Simulation summary

At the DFT-PBE level, Zn₁₂Mn₅Lu₂ (R3̄m, No. 166) shows a largest atomic spin magnetic moment of 2.950 Bohr magnetons.

At the DFT-PBE level, Co₃Rh₂Ca₈ (Pm3̄m, No. 221) shows a largest atomic spin magnetic moment of 0.000 Bohr magnetons.

At the DFT (LDA) level, Mn2SeTe (R3m) (spins alternating (10-10) planes) shows a largest atomic spin magnetic moment of 4.096 Bohr magnetons.

At the DFT (LDA) level, MnCl2 (C2/m) (+3% shear strain between [010] and [100]) shows a largest atomic spin magnetic moment of 4.258 Bohr magnetons, a strain energy Es of 1.264 meV/atom and a shear component of the stress tensor of 0.658 GPa.

At the DFT-PBE level, CrInNa₂O₄ (C2/m, No. 12) ((001)-plane biaxial strain: +1.5%) shows a largest atomic spin magnetic moment of 2.853 Bohr magnetons, a strain energy Es of 3.100 meV/atom and a mean in-plane stress σ∥ (positive = tensile) of 3.022 GPa.

According to DFT-HSE06, hexagonal iron(II) selenide has a largest atomic spin magnetic moment of 3.525 Bohr magnetons.

At the DFT-PBEsol level, ZnCoPb₂Se₄ (P4/mmm, No. 123) (remark: doubtful) shows a largest atomic spin magnetic moment of 1.273 Bohr magnetons.

At the AM05 level, MnFeAs (P-62m) shows a largest atomic spin magnetic moment of 3.013 Bohr magnetons. In experiments on MnFeAs (P4/nmm), the ordered moment is 3.6 μB (for Mn, neutron diffraction).

According to PW91, silver chromium disulfide (AgCrS₂) (R3m, No. 160) has a largest atomic spin magnetic moment of 2.898 Bohr magnetons. Experiment gives it an ordered moment of 2.66 μB (for Cr, 1.5 K, neutron powder diffraction).

At the DFT-PBE level, Bi₈CuFe₂Ba₄ (I4̄2m, No. 121) shows a largest atomic spin magnetic moment of 2.730 Bohr magnetons.

According to DFT-r2SCAN, FeRbSi₃O₈ (C2, No. 5) has a largest atomic spin magnetic moment of 4.080 Bohr magnetons.

At the DFT-r2SCAN level, monoclinic FeLi₂S₂O₈ shows a largest atomic spin magnetic moment of 3.680 Bohr magnetons. In the lab, it shows an ordered moment of 3.23 μB (for Fe, 1.85 K, neutron powder diffraction).

At the DFT-r2SCAN level, Cr₂YCaO₆ (Pmn2₁, No. 31) shows a largest atomic spin magnetic moment of 2.480 Bohr magnetons.

At the DFT-r2SCAN level, a sheet of cupric chloride (CuCl₂) (in-plane uniaxial ε = -1.5%, ⊥ shortest lattice translation) shows a largest atomic spin magnetic moment of 0.545 Bohr magnetons.

At the DFT-HSE06 level, NiCuCl₄ (Cmmm, No. 65) (remark: doubtful) shows a largest atomic spin magnetic moment of 1.593 Bohr magnetons.

At the DFT-PBE level, rutile nickel(II) fluoride (P4₂/mnm, No. 136) (remark: not the ground state) shows a largest atomic spin magnetic moment of 0.000 Bohr magnetons. In the lab, NiF2 (P42/mnm) shows an ordered moment of 2 μB (tetragonal, for Ni, 23 K).